DFT results

According to DFT (PBEsol), HfMnPd₂ (I4/mmm) has a density of states within about 0.2 eV of the Fermi energy of 0.701 states/eV per atom, a Fermi velocity averaged over the Fermi surface of 4.110 10⁵ m/s, a spin polarization P close to the Fermi level of -53.50 %, a largest local magnetic moment (spin contribution) of 3.381 μ_B, a νH of 0.317 and an isotropic aggregate VP of 4.653 km s⁻¹. At the DFT (r2SCAN) level, Ca₂LaRhSr (P4/mmm) (cell parameters taken from SrCa₂LaNi) shows a density of states within about 0.2 eV of the Fermi energy of 0.817 states/eV per atom, an unscreened plasma energy averaged over polarisation directions of 2.849 eV, a free-carrier plasma energy in the ab plane of 2.805 eV, an ωp ∥ c of 2.936 eV, a direction-averaged ρλ of 22.45 10⁻¹⁶ Ω m² and a (ρλ)_ab of 23.30 10⁻¹⁶ Ω m². According to r2SCAN+D3(BJ)-ATM, Al₄InP₃Se₃ (Pmm2) has a lowest ω_opt(Γ) (< 0 if imaginary) of 51.19 1/cm, a mean clamped-ion dielectric constant of 6.609 and a directionally averaged long-wavelength refractive index of 2.571. At the DFT (PBEsol) level, orthorhombic ruthenium diboride ((010) in-plane biaxial strain of +1%, no out-of-plane cell relaxation) shows a total EPC strength λ of 0.406 and an electronic mean free path ℓ at 300 K of 7.608 nm. Experiment gives unstrained RuB2 (Pmmn) an electron–phonon coupling constant of 0.37 (polycrystal, by McMillan's formula, McMillan formula). At the hybrid DFT (HSE06) level, Mg₂SeTe₃Zn₂ (P4̄m2) shows a unit cell dimension a of 4.360 Å, a c of 12.48 Å, a volumetric mass density of 4.485 g/cm^3 and a mean nearest-neighbor separation of 2.656 Å. According to WC, CdCl₂H₂O₂Pb (P3m1) has an E_form of -1.26 eV/atom. At the DFT (r2SCAN) level, ordered InCl₀.₄Br₀.₆ (C2/m) shows a mean clamped-ion dielectric constant of 5.657 and a directionally averaged long-wavelength refractive index of 2.378. At the DFT (PBEsol) level, Ga₂InP₃ (P3m1) ((0001) biaxial strain, ε = +0.8%) shows a volume per atom of 22.0 Å³/atom. According to DFT (r2SCAN), Sc2LaCu (P4mm) (remark: doubtful: two programs disagree under PBEsol) has a density of states within about 0.2 eV of the Fermi energy of 0.759 states/eV per atom and a largest local magnetic moment (spin contribution) of 0.705 μ_B. At the MACE-MPA-0 (machine-learned potential) level, HfZrNi4B4 (Cmmm) shows an aggregate shear-wave velocity VS of 3.875 km s⁻¹ and an elastic Debye temperature θD of 586.6 K. According to DFT (PBEsol), HgNa₂S₄Si (I4̄2m) has a static εr of 9.4. According to DFT (PBEsol), InLi₅O₄ (C2/m) has a static εr of 8.2. According to DFT (r2SCAN), ScCu4In (F-43m) has an E_form of -0.31 eV/atom. According to DFT (r2SCAN), K2NiF4-type dicalcium silicate (+2.4% strain applied along the [110] axis) has an E(ε) − E(0) of 5.497 meV/atom and a uniaxial stress σ (positive in tension) of 6.768 GPa. According to CAM-B3LYP, Rb2LaBiTe2S2 (P2/m) has a GH of 19.13 GPa, an E_VRH of 47.56 GPa, a highest Γ-point phonon frequency of the simulation cell of 218.6 1/cm, a νH of 0.243, an isotropic aggregate VP of 3.421 km s⁻¹ and an aggregate shear-wave velocity VS of 1.992 km s⁻¹. According to DFT (PBEsol), SnTe₄Tl₂Zn₂ (C2/m) (cell parameters taken from Cs₂SnZn₂Te₄) (remark: without LO-TO splitting) has an ω_max(Γ) of 170 1/cm. At the DFT (PBEsol) level, AgCo₇ (P4/mmm) shows a lowest ω_opt(Γ) (< 0 if imaginary) of 77.88 1/cm. At the r2SCAN+SOC level, NdRhIn2 (Cmcm) shows a theoretical band-gap energy of 0.00 eV. According to DFT (PBEsol), silicon-III (+1.2% strain applied along the [111] axis) has an E(ε) − E(0) of 1.261 meV/atom and a uniaxial stress σ (positive in tension) of 1.891 GPa. According to DFT (r2SCAN), GeHf₂SiTa₂ (P4mm) has an E_form of -0.26 eV/atom. According to DFT (r2SCAN), LaO₆Ra₂Sb (R3̄) (-0.75% strain applied along the [112̄0] axis) has a theoretical band-gap energy of 4.65 eV. At the PBEsol+DMFT level, Hf₃Rh₂Ta (P4/mmm) shows a largest lasting magnetic moment of any d shell in the paramagnetic regime of 0.022 μ_B, a largest instantaneous d-shell magnetic moment of 1.226 μ_B and a quasiparticle mass enhancement of 1.026. According to vdW-DF-C09, AgCu₇S₄ (Cm) (remark: doubtful: it relaxed to a cell whose proportions differ from the given one's by over 8%) has a volume per atom of 14.3 Å³/atom. At the DFT (r2SCAN) level, GaN₃Sc₂ (C2/m) shows a lowest ω_opt(Γ) (< 0 if imaginary) of -41.17 1/cm. According to hybrid DFT (HSE06), Pd₂Ta (Immm) has a volume per atom of 15.5 Å³/atom. Experimentally, it has a volume of 15.36 Å³/atom (diffraction). According to DFT (PBEsol), AgAl₆ (C2/m) (remark: without LO-TO splitting) has an ω_max(Γ) of 324 1/cm. At the DFT (PBEsol) level, BaCo2Ge2 (I4/mmm) (on the lattice of CaCo2Ge2) shows a density of states within about 0.2 eV of the Fermi energy of 0.584 states/eV per atom. According to OFR2, HNSr (I4mm) has a theoretical band-gap energy of 1.92 eV. At the DFT (PBEsol) level, Hg3CdSe2Te2 (Pmm2) (remark: without LO-TO splitting) shows an ω_max(Γ) of 170 1/cm. According to DFT (PBEsol), ordered BaSe₀.₅Te₀.₅ (R3̄m) has a lowest ω_opt(Γ) (< 0 if imaginary) of 72.01 1/cm, a mean clamped-ion dielectric constant of 5.944, an average κL at 300 K of 4.771 W/m·K, a κL perpendicular to c at 300 K of 4.534 W/m·K, a lattice thermal conductivity parallel to c (300 K) of 5.245 W/m·K and an isotropic average of the lattice thermal conductivity tensor at 300 K in the absence of isotopic disorder of 4.861 W/m·K. According to DFT (r2SCAN), germanium disulfide (P4₂/mnm) has a volume per atom of 20.2 Å³/atom. Experimentally, GeS2 (I-42d) has a volume of 22.88 Å³/atom (diffraction). According to DFT (r2SCAN), ordered InP₀.₅Sb₀.₅ (R3m) (remark: without LO-TO splitting) has an ω_max(Γ) of 310 1/cm.